formula; space group; case; method; result; observed
rock-salt SrO; Fm-3m; -; LDA; orientationally averaged effective hole mass (harmonic average) 0.785 m_e; -
tetragonal C1 N1 Ru1 Ti1; P4/mmm; -; GGA-PBEsol; "electronic density of states near the Fermi level (within about 0.2 eV) 0.850 states/eV per atom; avg. Fermi velocity vF 3.372 10⁵ m/s; spin polarization ratio near the Fermi energy -5.62 %; modulus of rigidity (Hill average) 112.3 GPa; Young's modulus (Voigt–Reuss–Hill average) 299.9 GPa; elastic constant C11 359.1 GPa"; -
zinc-blende ZnSe; F-43m; -2% [001] uniaxial strain; PET-OMat-S (machine-learned potential); volume per atom 23.5 A^3/atom; unstrained ZnSe (F-43m): volume 22.76 Å³/atom (diffraction)
zinc-blende AlAs; F-43m; +1.5% uniaxial strain along [001]; LAK; lowest optical-branch frequency at the BZ center (negative for an imaginary mode) 359.8 cm⁻¹; -
tetragonal ordered Cd0.5Hg0.5S; P-4m2; -; GGA-PBE; calculated smallest valence-to-conduction band gap at the same k-point 0.175 eV; -
Ca2TeSe; P4/mmm; -; GGA-PBEsol; volume per atom 28.3 A^3/atom; -
Al2PAs; R-3m; -; vdW-DF; calculated VBM–CBM gap 0.00 eV; -
GaBPSb; P3m1; +3% biaxial strain in the (0001) plane; PET-OMAD-S (machine-learned potential); "mean κ_lat (T = 300 K) 47.48 W m⁻¹ K⁻¹; κL perpendicular to c at 300 K 51.62 W m⁻¹ K⁻¹; κL,c(300 K) 39.19 W m⁻¹ K⁻¹; mean κ_lat of the monoisotopic crystal at T = 300 K 50.18 W m⁻¹ K⁻¹"; -
CaMg2N2; P-3m1; -; PET-OMAD-S (machine-learned potential); "elastic constant C44 95.75 GPa; Hill-averaged Poisson ratio 0.212; longitudinal sound velocity vl (polycrystalline) 8.460 km s⁻¹; transverse acoustic velocity vT in polycrystalline form 5.115 km s⁻¹; θD^el 715.2 K"; -
hexagonal N2 Ta1 V1; P-6m2; -; GGA-PBEsol; ΔEf -1.29 eV/atom; -
α-Li2O; -; -; LDA; calculated VBM–CBM gap 4.84 eV; band gap 8.0 eV
Sn3SiC4; P-43m; -; GGA-PBEsol; volume per atom 14.3 A^3/atom; -